Calculated properties

## chalcopyrite silver indium diselenide
B3LYP results
heat of formation: -0.6 eV/atom
measured: formation enthalpy = -241.8 kJ/mol, or -0.6265 eV/atom

## cubic perovskite CsCaCl3 in Pm-3m
HSE06 results
computed E$_{gap}$: 6.7 eV

## P$_2$S$_8$Zn$_3$ in P$\bar{4}$n2
optB88-vdW results
lattice parameter along the a axis: 7.793 Å
lattice parameter c: 9.209 Å
measured: a = 7.823, c = 9.053 Å (diffraction)

## tiemannite (mercuric selenide)
r2SCAN+D3 results
isotropic shear modulus: 13.1 GPa
isotropic modulus of elasticity E: 36.2 GPa
ν (polycrystalline): 0.385
elastic tensor component C$_{11}$: 61.4 GPa
elastic tensor component C$_{12}$: 48.2 GPa
elastic tensor component C$_{13}$: 48.2 GPa
measured: shear modulus = 14.8 GPa (isotropic average of measured elastic constants), Poisson's ratio = 0.361 (isotropic average of measured elastic constants), C11 = 61 GPa (cubic), C12 = 51 GPa (single crystal)

## AgAsSe$_2$ in R$\bar{3}$m, based on the r2SCAN crystal structure
DD-r2SCANH with spin-orbit coupling results
computed E$_{gap}$: 0.2 eV
measured: AgAsSe2 (rocksalt (B1), Fm-3m): band gap = 0.9 eV

## NiNb$_2$O$_6$ (nickel niobate) in Pbcn
r2SCAN+D3 results
net magnetization: 0.2 μB per atom

## CaZn$_2$ in Imma
HSE06+D3 results
B$_0$: 52 GPa

## ScSI in Pmmn
r2SCANh results
lattice parameter along the a axis: 3.920 Å
unit-cell parameter b: 5.074 Å
lattice parameter c: 9.377 Å

## gadolinium aluminate perovskite
HSEsol results
ε(0): 18
measured: static permittivity = 19.5

## Bi2Ga4O9 in Pbam
rev-vdW-DF2 results
elastic tensor component C$_{33}$: 199 GPa
elastic tensor component C$_{44}$: 61.1 GPa
elastic tensor component C$_{66}$: 69.6 GPa

## L12 Mn3Ir in Pm-3m
revPBE results
lattice parameter along the a axis: 3.718 Å
measured: a = 3.794 Å (γ', ordered Cu3Au type)

## lithium strontium aluminum fluoride (LiSAF)
HSE06 results
heat of formation: -3.7 eV/atom

## AlB2-type scandium diboride in P6/mmm
HSE06+D3 results
volume: 10 Å^3/atom
measured: volume = 10.08 Å³/atom (diffraction)

## mixed-valence perovskite AuCsI$_3$
r2SCAN+rVV10 results
heat of formation: -0.8 eV/atom

## layered perovskite lanthanum dititanate in P2$_1$
r2SCANh results
volume: 13 Å^3/atom
measured: volume = 12.65 Å³/atom (diffraction)

## α-Zn3P2 in P42/nmc
r²SCAN results
lattice parameter along the a axis: 8.030 Å
lattice parameter c: 11.336 Å
measured: a = 8.11, c = 11.47 Å (Zn3P2 type)

## MnBr2 in P-3m1
LAK results
heat of formation: -1.3 eV/atom
measured: formation enthalpy = -384.9 kJ/mol (hexagonal, 298 K)

## hexagonal Laves phase GdRu$_2$
BLYP results
net magnetization: 2.3 μB per atom
measured: saturation moment per atom = 2.12 μB (C14)

## ZnBr$_2$ (zinc dibromide) in I4$_1$/acd
HSEsol results
computed E$_{gap}$: 4.7 eV

## double perovskite Cs2NaFeCl6 in Fm-3m, on the r2SCAN+U+rVV10 structure
G0W0@r2SCAN+U with spin-orbit coupling results
computed E$_{gap}$: 4.3 eV
measured: optical gap = 2.1 eV (roughly, at room temperature, by optical absorption and photoluminescence, on a single crystal)

## CeClMoO$_4$ in Pc
r2SCAN+D3 results
remark: D3 may have made this false
site-resolved spin magnetic moment of Ce: 0.92 Bohr magnetons
site-resolved spin magnetic moment of Mo: 0.01 Bohr magnetons

## perovskite rubidium manganese trifluoride in Pm$\bar{3}$m
r²SCAN results
volume: 15 Å^3/atom

## A15 trichromium silicide
PET-OMATPES (a learned potential that was trained on r2SCAN), at its own relaxed structure and not DFT's results
volume: 11 Å^3/atom
measured: volume = 11.81 Å³/atom (diffraction)

## Mn2Al3Si3O11(OH)3 in P21/m
vdW-DF3-opt2 results
lattice parameter along the a axis: 8.662 Å
unit-cell parameter b: 5.768 Å
lattice parameter c: 9.686 Å
beta: 109.08 deg